Calculated properties

MACE-MPA-0 (machine-learned potential) gives NiIrMnTi in Pmmm (remark: not the ground state) a bulk modulus of 187 GPa. r²SCAN gives ZrGe2O6 in P-31m ([11-20]–[0001] shear strain: +4.5%) an energy relative to the unstrained cell of 10.01 meV/atom and a shear stress of 6.847 GPa. PET-OMAD-S (machine-learned potential) gives Sn3Pb3S2Se4 in P-3m1 (remark: without LO-TO splitting) a top optical phonon of 209 cm⁻¹. HSE gives RhFe2 in Fd-3m (remark: without LO-TO splitting) a top optical phonon of 452 cm⁻¹. r²SCAN+rVV10 gives Ge3Sb2Se2Te4 in R3m an energy of formation of -0.1 eV per atom. PET-OMAD-S (machine-learned potential) predicts that GaHf2 in I4/mmm has a bulk modulus of 110 GPa. PBEsol+SOC gives K3ClBr2 in P-3m1 a lowest optical phonon at the zone centre (negative if imaginary) of 56.50 cm⁻¹. r²SCAN gives PtPd2Zn in Pmmm (on the lattice of PtPd2Al) an electron-phonon coupling constant λ of 0.485 and an electrons' mean free path at 300 K of 6.683 nm. Measurements on SrC2 (I4/mmm) find a highest zone-centre phonon of 1847 cm⁻¹ (powder, Raman). PET-MAD-S 1.6+D3(BJ) (machine-learned potential) gives SrC2 in C2/m (remark: without LO-TO splitting) a top optical phonon of 1924 cm⁻¹. OFR2 predicts that Bi2Na2O2SSe in P4mm (uniaxial strain ∥ [001]: -0.75%) has a calculated band gap of 1.0 eV. When LaAl4 (phase not stated) is measured, the formation enthalpy is -42.2 kcal/mol (298 K). HSE gives LaAl4 in I4/mmm (remark: doubtful: it includes the strain energy of another functional's geometry) an energy of formation of -0.2 eV per atom. r²SCAN predicts that Cu2GeS2Te in Imm2 (+1% uniaxial strain along [010]) has a volume of 21 Å³ per atom.